{"compound": "Sb4 Se3", "space_group": "#166", "method": "HSE06+D3(BJ)", "V/N [A^3/atom]": 26.3}
{"compound": "Al6PSb5", "space_group": "Pmmm", "system": "at 1.5 GPa", "method": "GGA-PBEsol", "V/N [A^3/atom]": 20.2}
{"compound": "Fe1 Se6 Sr2 W1", "space_group": "#225", "method": "PET-OMat-S (machine-learned potential)", "V/N [A^3/atom]": 25.1}
{"compound": "B3 Mo1", "space_group": "#166", "method": "r²SCAN", "V/N [A^3/atom]": 9.2}
{"compound": "VTi5C6", "space_group": "C2/m", "system": "+0.75% biaxial strain in the (100) plane", "method": "GFN1-xTB (tight binding)", "V/N [A^3/atom]": 9.5}
{"compound": "As1 B1 Ga1 P1", "space_group": "#160", "system": "-1.2% (0001) biaxial strain", "method": "PET-MAD-S 1.6 (machine-learned potential)", "V/N [A^3/atom]": 16.5}
{"compound": "alpha′-Ag₃In", "system": "-1.2% strain applied along the [110] axis", "method": "SevenNet-l3i5 (machine-learned potential)", "V/N [A^3/atom]": 19.1, "lab value": "unstrained Ag3In (Pm-3m): volume 17.79 Å³/atom (diffraction)"}
{"compound": "B2 Ba2 Cd1 O6", "space_group": "#166", "method": "WC", "V/N [A^3/atom]": 13.4}
{"compound": "HfRh4Zn2Si", "space_group": "P4/mmm", "method": "MACE-MPA-0 (machine-learned potential)", "V/N [A^3/atom]": 14.2}
{"compound": "Pb2LaBiO6", "space_group": "C2/m", "method": "GGA-PBEsol", "V/N [A^3/atom]": 16.2}
{"compound": "As2 Bi1 K4 Sb1 Sn4", "space_group": "#107", "method": "GGA-PBEsol", "V/N [A^3/atom]": 34.9}
{"compound": "orthorhombic WSnO₄", "method": "CHGNet 0.3.0 (machine-learned potential)", "V/N [A^3/atom]": 14.5, "lab value": "volume 13.65 Å³/atom (diffraction)"}
{"compound": "Al4 As3 In1 N2", "space_group": "#119", "method": "SevenNet-0 (machine-learned potential)", "remark": "doubtful: it relaxed to a cell whose proportions differ from the given one's by over 8%", "V/N [A^3/atom]": 17.9}
{"compound": "Br2 Hg1", "space_group": "#36", "method": "SevenNet-l3i5+D3(BJ) (machine-learned potential)", "V/N [A^3/atom]": 31.8, "lab value": "volume 32.73 Å³/atom (diffraction)"}
{"compound": "Na1 O12 Sr4 Ta3", "space_group": "#229", "method": "r2SCAN+rVV10", "V/N [A^3/atom]": 13.3}
{"compound": "I2 S2 Zr1", "space_group": "#2", "method": "r2SCAN+D3(BJ)", "V/N [A^3/atom]": 30.9}